Simulation summary

DFT (r2SCAN) gives a Sb atom occupying a Sn lattice site in ordered Sn$_{0.25}$Si$_{0.75}$ [P-4m2] (sublattice concentration 1/8) a ΔE$_{sub}$ of 0.66 eV. DFT (PBE) gives the (001) surface of baddeleyite-type TiO2 [P21/c] (10.0 Å film) a mean NN distance of 1.844 Å, a vertical distance between the film's topmost and bottommost nuclei of 9.499 Å and a shortest interatomic distance of 1.781 Å. DFT (PBEsol) gives Ag$_5$Co$_4$Sn$_3$ [P3m1] a cell length a of 4.414 Å, a length of lattice vector c of 11.09 Å, a ρ of 10.04 g/cm3, a mean NN distance of 2.593 Å and a mean bond length at the Co site for 8-fold coordination of 2.682 Å. DFT (PBE) gives the (11-20) facet of As$_2$Cd$_4$S [P3m1] (11.1 Å thick layer) an E$_{vac}$ − E$_{VBM}$ of 4.87 eV. DFT (LDA) gives the (111) facet of fluorite-type cobalt disilicide (12.4 Å thick layer) an electronic density of states near the Fermi level (within about 0.2 eV) of 0.535 states/eV per atom. HSE06@PBE predicts that WSSe [Pm] has a calculated largest energy gap near the Fermi level of 1.281 eV and a calculated energy gap between occupied and unoccupied states of 1.281 eV. In experiments on WSSe (P3m1), the optical gap is 1.89 eV (film, 1 layer, 4 K, reflectance contrast and photoluminescence). DFT (PBEsol) predicts that the (11-20) facet of ordered Sn$_{0.5}$Ge$_{0.5}$Sb [R3m] (4.8 Å thick layer) has an E$_{vac}$ − E$_F$ of 4.15 eV. hybrid DFT (HSE06) predicts that a neutral P vacancy defect (next to 1 Al, 2 Ga and 1 In) in AlGaInP$_3$ [Cm] (biaxial ε$_∥$ = +1.6%, (100) plane in the ordered lattice's basis, cell size 36 atoms) (remark: doubtful) has a calculated largest energy gap near the Fermi level of 1.483 eV, a total magnetization of the cell of 0.000 Bohr magnetons and a maximum local spin moment of 0.000 Bohr magnetons. DFT (PBEsol) gives KNaNbO$_6$Ta [R3m] a ρ of 5.726 g/cm3, a mean NN distance of 2.072 Å, a cell length a of 5.610 Å, a length of lattice vector c of 13.79 Å, a mean bond length at the K site for 12-fold coordination of 2.809 Å and a mean bond length at the Na site for 12-fold coordination of 2.814 Å. DFT (PBEsol) predicts that a sheet of MoO3-II [P21/m] (2 layers) has a calculated min. direct gap of 2.489 eV. In experiments on MoO3 (orthorhombic alpha-MoO3, Pnma), the smallest direct gap is 3.2 eV (nanostructure, diffuse reflectance spectroscopy). rev-vdW-DF2 predicts that a sheet of SnGeBi4Te8 [C2/m] (1 layer) has a m$_e$* of 0.10 m_0. DFT (PBEsol) gives a neutral Hf vacancy in HfZrTiN3 [P3m1] (24-atom cell, from the pure elements) a defect formation enthalpy ΔH$_f$ of 3.26 eV. DFT (LDA) gives a sheet of MoSTe$_3$W [C2/m] (2 ML) a calculated bandgap energy of 1.02 eV. DFT (PBE) predicts that Al$_3$B$_4$N$_6$P [Imm2] has a cell length a of 2.764 Å, a cell length b of 2.872 Å and a length of lattice vector c of 30.33 Å. DFT (PBE) predicts that the (010) facet of CoGe$_2$Ni [Pmc2$_1$] (11.9 Å thick layer) has an E$_{vac}$ − E$_F$ of 4.40 eV. rSCAN gives a Se atom occupying a P lattice site (site 3 of 5) in GaIn$_5$P$_5$Sb [P3m1] (20% Se-doped) (remark: doubtful) a total magnetization of the cell of 0.105 Bohr magnetons and a maximum local spin moment of 0.029 Bohr magnetons. PBE+rVV10L predicts that the (001) facet of MgO$_5$Zr$_2$ [Cmcm] (15.6 Å thick layer) has a calculated bandgap energy of 3.72 eV. DFT (PBEsol) gives the (0001) facet of β-silicon nitride [P6$_3$/m] (4.4 Å thick layer) an E$_{vac}$ − E$_{VBM}$ of 5.88 eV. DFT (r2SCAN) predicts that the (100) surface of RuIr5 [C2/m] (8.8 Å film) (remark: doubtful: it includes the strain energy of another functional's geometry) has a surface formation energy of 2.50 J/m^2. r2SCAN+D3(BJ) predicts that MoSTe [R3m] has a m$_e$* of 0.62 m_0. DFT (r2SCAN) predicts that a Ga atom occupying a B lattice site in AlB2-type hafnium diboride (sublattice concentration 1/16) (remark: doubtful) has an average nearest-neighbor distance at the 3-coordinate dopant site of 1.987 Å. DFT (PBEsol) gives Pb2ZrTiO6 [P4mm] a cell length a of 3.994 Å and a length of lattice vector c of 8.413 Å. PET-OMAD-S (machine-learned potential) predicts that the (010) facet of Ge$_2$PbSi [Pmn2$_1$] (8.5 Å thick layer) has a surface formation energy of 0.59 J/m^2. DFT (PBEsol) gives Cu substituting for Zn in Mg2ZnO3 [P-3m1] (1 in 9) a total magnetization of the cell of 1 Bohr magnetons and a maximum local spin moment of 0.617 Bohr magnetons.